{"compound": "ordered W0.5Mo0.5O3", "space_group": "No. 123", "method": "PET-MAD-S 1.6 (machine-learned potential)", "incompressibility [GPa]": 219}
{"compound": "C5GeSn6", "space_group": "No. 25", "method": "PET-OMAD-S (machine-learned potential)", "incompressibility [GPa]": 108}
{"compound": "Ag2Cu4Ni", "space_group": "No. 107", "method": "EAM (force field)", "remark": "doubtful: it relaxed to a cell whose proportions differ from the given one's by over 8%", "incompressibility [GPa]": 111}
{"compound": "AlSb", "space_group": "No. 216", "system": "with the lattice vectors of GaSb", "method": "r2SCAN", "incompressibility [GPa]": 62, "measured": "unstrained AlSb (F-43m): bulk modulus 59.3 GPa (single crystal, 300 K)"}
{"compound": "GeMgNP", "space_group": "No. 156", "method": "PBEsol", "incompressibility [GPa]": 82}
{"compound": "clinocervantite (O2Sb)", "method": "PBEsol", "incompressibility [GPa]": 92, "measured": "bulk modulus 105 GPa (powder, 296 K, synchrotron XRD in a diamond anvil cell)"}
{"compound": "As5In6Sb", "space_group": "No. 156", "method": "MACE-MPA-0 (machine-learned potential)", "incompressibility [GPa]": 49}
{"compound": "CNTa4", "space_group": "No. 157", "method": "SevenNet-0 (machine-learned potential)", "incompressibility [GPa]": 278}
{"compound": "rock-salt SnSe", "space_group": "Fm-3m", "method": "LDA", "incompressibility [GPa]": 59, "measured": "SnSe (alpha-SnSe, GeS type, orthorhombic Pnma): bulk modulus 31.1 GPa (synchrotron powder XRD in DAC)"}
{"compound": "Ti2N2O", "space_group": "Cmc21", "method": "MACE-MPA-0 (machine-learned potential)", "incompressibility [GPa]": 69}
{"compound": "ordered Cd1.5Zn1.5P2", "space_group": "No. 215", "method": "PET-OMat-S (machine-learned potential)", "incompressibility [GPa]": 56}
{"compound": "NbO6Sr2Zr", "space_group": "No. 123", "method": "SevenNet-0 (machine-learned potential)", "incompressibility [GPa]": 157}
{"compound": "InGaAl2Sb4", "space_group": "P-4m2", "method": "r2SCAN", "incompressibility [GPa]": 52}
{"compound": "CoPtSi4", "space_group": "No. 123", "method": "PET-OMat-S (machine-learned potential)", "incompressibility [GPa]": 151}
{"compound": "CNbTa", "space_group": "No. 156", "method": "SevenNet-l3i5 (machine-learned potential)", "incompressibility [GPa]": 235}
{"compound": "α′-CoFe", "method": "EAM (force field)", "incompressibility [GPa]": 188, "measured": "bulk modulus 188 GPa (300 K)"}
{"compound": "wurtzite CdTe", "space_group": "P63mc", "method": "PBE", "incompressibility [GPa]": 35, "measured": "CdTe (zincblende, F-43m): bulk modulus 42.4 GPa"}
{"compound": "wurtzite MgSe", "space_group": "No. 186", "method": "r2SCAN", "incompressibility [GPa]": 50, "measured": "MgSe (Fm-3m): bulk modulus 62.8 GPa (powder, energy-dispersive X-ray diffraction under pressure)"}
{"compound": "Ge2Te5Y2", "space_group": "No. 164", "method": "PET-OMat-S (machine-learned potential)", "incompressibility [GPa]": 37}
{"compound": "S7SeSn3Ti", "space_group": "No. 156", "method": "PET-OMat-S+D3(BJ) (machine-learned potential)", "incompressibility [GPa]": 38}
{"compound": "Cu", "space_group": "No. 225", "method": "LDA", "remark": "doubtful", "incompressibility [GPa]": 199, "measured": "bulk modulus 137.8 GPa"}
{"compound": "AgAl3Co2", "space_group": "No. 10", "method": "PET-OMat-S (machine-learned potential)", "incompressibility [GPa]": 132}
{"compound": "Heusler Ag2InLi", "method": "optB88-vdW", "incompressibility [GPa]": 63}
{"compound": "ordered Cd0.5Zn0.5Te", "space_group": "No. 122", "method": "PBEsol", "incompressibility [GPa]": 46}